DFT results

Compound & Symmetry & Case & Theory & Remark & Result & observed \\
\hline
GaAsSSe$_3$ & P1 & - & r2SCAN0 & - & computed electronic band gap 3.0 eV & - \\
MgAg$_2$GeSSe$_3$ & Cm & - & DFT-HSE06 & - & enthalpy of formation -0.6 eV per atom & - \\
CdZn3Se4 & R3m & - & DFT-r2SCAN & - & enthalpy of formation -0.8 eV per atom & - \\
Mg$_6$ZnGa & Pm$\bar{3}$ & - & N12-SX & - & mean atomic volume 20 A^3/atom & - \\
CuAg & P$\bar{6}$m2 & - & vdW-DF3-opt1 & - & enthalpy of formation 0.1 eV per atom & - \\
TiO2 & Pna21 & -1% uniaxial strain along [010] & DFT-r2SCAN & - & strain-induced change in total energy 0.274 meV atom⁻¹; uniaxial stress σ (positive in tension) -0.358 GPa & - \\
ZrPtGa2 & Cmcm & - & DFT-r2SCAN & - & enthalpy of formation -0.9 eV per atom & - \\
In$_2$Al$_2$P$_3$As & R3m & +3% biaxial strain in the (0001) plane, other dimensions held & GFN1-xTB (tight binding) & - & lowest optical phonon frequency at Γ (imaginary shown as negative) 30.31 cm⁻¹ & - \\
Ti$_2$WNi & Fm$\bar{3}$m & +1.5% uniaxial strain along [001] & MACE-MPA-0 (machine-learned potential) & - & lowest optical phonon frequency at Γ (imaginary shown as negative) 171.9 cm⁻¹ & - \\
Cs$_2$BaCl$_4$ & I4/mmm & - & DFT-PBEsol & - & CBM effective mass 0.45 m_e & - \\
Y$_3$Sc$_2$In$_2$N$_7$ & R$\bar{3}$m & - & PET-MAD-S 1.6 (machine-learned potential) & - & enthalpy of formation -1.5 eV per atom & - \\
HgBe$_4$S$_5$ & I$\bar{4}$m2 & - & DFT-r2SCAN & - & enthalpy of formation -1.0 eV per atom & - \\
germanium(II) iodide & R$\bar{3}$m & - & vdW-DF3-opt2 & - & mean atomic volume 36 A^3/atom & GeI2 (P-6m2): volume 32.94 Å³/atom (diffraction) \\
CsCaP & P4/nmm & at 8 GPa & DFT-r2SCAN & without LO-TO splitting & maximum zone-center phonon frequency (no LO-TO splitting) 315 cm⁻¹ & - \\
ZnCu$_7$ & Fm$\bar{3}$m & - & PET-OMat-S (machine-learned potential) & - & enthalpy of formation 0.0 eV per atom & - \\
CdHgSTe & R3m & -3.6% biaxial strain in the (10-10) plane & HISS & - & mean atomic volume 29 A^3/atom & - \\